compound; symmetry; case; functional; remark; highest Γ-point phonon frequency [cm⁻¹]; lab value
B20 CoSi; P213; +1.5% uniaxial strain along [111]; MACE-MPA-0 (machine-learned potential); without LO-TO splitting; 410; unstrained CoSi (B20 cubic, P213): highest zone-centre phonon 423.4 cm⁻¹ (single crystal, 40 K, inelastic neutron scattering)
BaMgAl3; I-4m2; +2% uniaxial strain along [100]; HSE06 hybrid DFT; without LO-TO splitting; 317; -
sulfur dioxide (SO₂); No. 19; -; rVV10; without LO-TO splitting; 1237; SO2 (Aea2): highest zone-centre phonon 1322 cm⁻¹ (infrared absorption)
In₂Al₅Sb₄As₃; No. 160; at 2 gigapascals; PET-OMAD-S+D3(BJ) (machine-learned potential); without LO-TO splitting; 376; -
antimony(III) oxyfluoride (SbOF); No. 33; -; r2SCAN+D3(BJ); without LO-TO splitting; 716; -
L10 TaIr; -; uniaxial [100] strain of +1.5%, laterally clamped; DFT-LDA; without LO-TO splitting; 180; -
zinc-blende gallium nitride; No. 216; at 12 gigapascals; GFN1-xTB (tight binding); without LO-TO splitting; 477; GaN (F-43m) at ambient pressure: highest zone-centre phonon 552 cm⁻¹
TaC; Cmcm; -; HSE06 hybrid DFT; without LO-TO splitting; 629; -